In experiments on RuLa2LiO6 (P21/c), the ordered moment is 2.2 μB (for Ru, give or take 0.2, by neutron diffraction). Within DFT-r2SCAN, RuLa2LiO6 (C2/m) (remark: not the ground state) is found to have a maximum local spin moment of 1.750 Bohr magnetons.